Experimentally, RbZn2BO3Cl2 (R32) has an optical gap of 6.25 eV (UV absorption edge). At the DD-r2SCANH level, RbZn2BO3Cl2 [R32] shows a calculated energy band gap of 8.10 eV.
In experiments on ZrS2 (P-3m1), the highest zone-centre phonon is 335 cm⁻¹ (Raman at room temperature). At the PET-OMAD-S (machine-learned potential) level, zirconium disulfide [C2/m] (remark: without LO-TO splitting) shows a top zone-centre optical mode of 396 cm⁻¹.
At the PET-OMat-S (machine-learned potential) level, Li2AgAs [P63/mmc] shows a G_VRH of 24.08 GPa, a Young's modulus (Voigt–Reuss–Hill average) of 61.44 GPa, a C11 of 101.8 GPa, a C12 of 55.84 GPa, a C13 of 5.92 GPa and a C33 of 86.12 GPa.
According to PBEsol, PbF3 [Fm-3m] has an average volume per atom of 22.6 Å^3/atom.
According to r²SCAN, TiTaNbRh [F-43m] has a mean free path of electrons at room temperature of 4.628 nm.
At the HSE12 level, titanium monoxide [P-62m] (+3% biaxial strain parallel to (0001)) shows a lowest zone-centre optic mode frequency (negative when imaginary) of 258.6 cm⁻¹.
At the PET-OMAD-S (machine-learned potential) level, CaRh3InGe [P-6m2] shows an E_form of -0.51 eV atom⁻¹.
At the MS0 level, magnesium boron nitride [P4/mmm] (+1.6% biaxial strain parallel to (001)) shows an energy difference ΔE with respect to the unstrained lattice of 4.264 meV/atom and a direction-averaged in-plane stress σ_ip (positive for tension) of 4.341 GPa.
At the rVV10 level, Nb2SO3 [Pm] shows a density of states within about 0.4 eV of the Fermi energy of 0.521 states/eV per atom and a maximum phonon frequency at Γ (simulation cell) of 647.8 cm⁻¹.
According to vdW-DF2, Hf5InPt4 [C2/m] (remark: doubtful: it includes the strain energy of another functional's geometry) has an excess enthalpy over a mechanical mixture of P-3m1 Hf3Pt2 and P-3m1 In3Pt2 of -90.57 meV/atom.
According to DD-PBE0, LuGaTe3 [Cmc21] has a calculated E_g (direct) of 0.982 eV.
At the HSE12s+SOC level, LaRh3Al2 [P6/mmm] shows a calculated energy band gap of 0.00 eV.
According to PBEsol, Mg4ZnSe5 [R3m] (+1.5% strain applied along the [1-100] axis) has a lowest zone-centre optic mode frequency (negative when imaginary) of 30.50 cm⁻¹.
As measured, InP (F-43m) has a density of 4.79 g/cm³ (300 K). According to r²SCAN, indium phosphide [P-6m2] has a mass density of 5.610 g/cc, an average nearest-neighbor distance ⟨d_NN⟩ of 2.790 angstrom, a cell length a of 3.817 angstrom, a c of 3.421 angstrom and a shortest interatomic distance involving In of 2.790 angstrom.
Experiment gives unstrained AgAlTe2 (I-42d) a band gap of 2.3 eV. According to BLYP, silver aluminum telluride [I-42d] (+0.8% strain applied along the [110] axis) has a calculated E_g (direct) of 1.163 eV.
According to MACE-MPA-0 (machine-learned potential), NaLaSnO4 [P4/nmm] has an E_form of -2.40 eV atom⁻¹.
According to PBEsol, Sr3CaRu4P4 [I4mm] has a B_0 of 43 GPa.
According to PBEsol, K2SeI4 [I4/mmm] (+2.25% shear strain between [001] and [110]) (remark: without LO-TO splitting) has a top zone-centre optical mode of 156 cm⁻¹.
According to LDA, TiNbV4 [F-43m] has an average volume per atom of 14.1 Å^3/atom.
At the vdW-DF3-opt2 level, Mg4S2SeTe [R3m] shows a calculated E_g (direct) of 1.303 eV.
At the TASK level, SrAu2SiS3Se [P1] shows a hole conductivity effective mass (directional harmonic mean) of 0.496 m0.
According to r2SCAN+rVV10, PbSO [P21212] has a calculated energy band gap of 0.00 eV.
According to OFR2, WIr4Al5 [P4/mmm] has an average volume per atom of 13.7 Å^3/atom.
According to rev-vdW-DF2, K2GeBr4 [C2/m] (remark: doubtful) has an electron effective mass m* of 0.55 m0.